Calculated properties

Na₃Lu₂P₃O₁₂ in C2/c by DFT (r2SCAN) → formation energy -2.90 eV per atom
ZnNaP in P4/nmm by r2SCAN, of the electrons alone, at long wavelengths → refractive index 2.800, birefringence 0.454
SnBrF in Cmce by r2SCAN+rVV10 → static dielectric constant 17.6
Na3PO2S2 in P21/c, gap: G0W0 by G₀W₀@r2SCAN → calculated least direct gap by G0W0, before the exciton 6.12 eV
KGeAs in P6₃mc by r2SCAN+rVV10 → density 3.86 g/cm³, energy above competing phases 25 meV/atom, cohesive energy 3.09 eV/atom
LiZnNb3O9 in Cc by DFT (r2SCAN) → density 5.06 g/cm³, cohesive energy 6.09 eV/atom
PdCaSi₃ in Cmm2 by DFT (r2SCAN) → logarithmic mean energy of the phonons that couple in r2SCAN 17.8 meV, London penetration depth without defects in r2SCAN 59 nm, coherence length without defects in r2SCAN 374 nm, spread of the superconducting gap over the Fermi surface in r2SCAN 92 %, product of λ and the phonons' mean square energy in r2SCAN 276 meV²
SnInAuPt in P3m1 by DFT (PBEsol) → resistivity at 300 K of a square wire 8 nm wide 17.0 μΩ cm
Zn₂CuNbZr₂ in P4/mmm by anisotropic Eliashberg theory in PBEsol → superconducting temperature by anisotropic Eliashberg theory 2.7 K
Rh₃TiH in Pm3̄m by DFT (r2SCAN) → volume 11.6 Å³ per atom
MnP-type PdGe by DFT (PBEsol) → volume 15.8 Å³ per atom; vs experiment: volume = 15.75 Å³/atom (diffraction)
beta-GeTe by r2SCAN with independent particles and optB86b-vdW's gap, where absorption reaches 1 per μm → photon energy at which absorption reaches 1 per μm 0.32 eV
Na₃K₃P₂ in P2₁/m, temperature: 300 by Boltzmann equation in PET-MAD, on a structure that the potential relaxed and DFT didn't → mean lattice thermal conductivity at 300 K by the Boltzmann equation in a learned potential 0.76 W/(m K), lattice thermal conductivity in its best direction at 300 K by the Boltzmann equation in a learned potential 0.85 W/(m K), lattice thermal conductivity in its worst direction at 300 K by the Boltzmann equation in a learned potential 0.67 W/(m K), ratio of the best direction's lattice thermal conductivity to the worst's at 300 K by the Boltzmann equation in a learned potential 1.27, mean lattice thermal conductivity with one isotope of each element at 300 K by the Boltzmann equation in a learned potential 0.76 W/(m K), mean width of the phonons, as a share of their frequency, at 300 K by the Boltzmann equation in a learned potential 6.9 %
PdCa₄As₂ in Cmmm by r2SCAN+rVV10 → formation energy -0.89 eV per atom
AuNaSe in Cmcm by hybrid DFT (HSE06) → calculated band gap 2.45 eV
γ-TiH in P4₂/mmc by DFT (r2SCAN) → density 4.10 g/cm³, energy above competing phases -9 meV/atom, cohesive energy 3.92 eV/atom, states at Fermi level 0.43 per eV per atom